DFT-r2SCAN predicts that the (112) face of CaAg<sub>9</sub>Al<sub>2</sub> [I4<sub>1</sub>/amd] has a surface energy of 0.99 J m⁻². HSE06, with r2SCAN's spin-orbit correction gives YAlSe3 [Pm] a calculated band-gap energy (E<sub>g</sub>) in the PV cell of 2.37 eV. DFT-r2SCAN gives the (0001) face of NaFeAlH<sub>6</sub> [P312] (NSP calculation) an ionization energy of 2.47 eV. DFT-HSE06 gives BaMg<sub>2</sub>F<sub>6</sub> [P4/mmm] a calculated band-gap energy of 9.39 eV. diffusion Monte Carlo on cohesion (with LDA's fixed nodes) predicts that BaCa<sub>2</sub>MgSi<sub>2</sub>O<sub>8</sub> [P-3] has a cohesive energy E<sub>coh</sub> from diffusion quantum Monte Carlo of 6.042 eV/atom. r2SCAN+rVV10 predicts that Ag<sub>2</sub>TeS<sub>3</sub> [Cc] has an E<sub>form</sub> of -0.09 eV/atom. anisotropic Eliashberg theory in r2SCAN gives ZrMoN [P4/nmm] a superconducting transition temperature from anisotropic Eliashberg theory with the r2SCAN functional of 1.9 K. a learned potential, quasi-harmonic to first order, on a structure that the potential relaxed and DFT didn't predicts that ScNiSi [Pnma] has an average linear thermal expansion coefficient at 300 K (machine-learning potential) of 9.9 ppm/K, a mean linear thermal expansion coefficient from 300 to 1000 K predicted by a machine-learning potential of 10.8 ppm/K, an average Grüneisen parameter at 300 K from a machine-learning potential of 1.63, a MLIP-predicted isochoric thermal pressure coefficient at 300 K of 4.09 MPa/K, an a-axis CTE at 300 K (MLIP) of 12.3 ppm/K and a linear thermal expansion coefficient along the b axis at 300 K from a machine-learned potential of 9.4 ppm/K. G0W0 from r2SCAN, before the exciton gives β-yttrium fluoride a calculated G0W0 band gap without excitonic effects of 12.26 eV. DFT-PBEsol gives CeCrN2 [Pnma] an E<sub>form</sub> of -1.18 eV/atom. DFT-r2SCAN predicts that FeS<sub>2</sub>Cl<sub>5</sub> [P1] has a maximum local magnetic moment of 3.74 μB, a magnetization of 0.00 T and an E(lowest non-FM order) − E(FM) of -2 meV per magnetic atom. optB86b-vdW gives HfCu [P4/nmm] a density ρ of 12.10 g cm⁻³, an energy above the convex hull of competing phases of 11 meV atom⁻¹ and a density of states at the Fermi level of 0.56 per eV per atom. DFT-r2SCAN gives CdV<sub>2</sub>O<sub>4</sub> [Fd-3m] an elongation at peak tensile stress of 28 % and an ideal tensile strength along ⟨100⟩ of 28.4 GPa. r2SCAN+U predicts that Co(NO<sub>3</sub>)<sub>2</sub>·2H<sub>2</sub>O [P2<sub>1</sub>/c] has a modulus of rigidity (G) of 14 GPa and a Young's modulus of elasticity of 33 GPa. DFT-r2SCAN predicts that dicobalt carbide (Co<sub>2</sub>C) [Pnnm] has a mean atomic volume of 9.0 Å^3/atom. In the lab, it shows a volume of 9.38 Å³/atom (diffraction). DFT-r2SCAN predicts that RbGa<sub>3</sub> [I-4m2] has an E<sub>form</sub> of -0.23 eV/atom.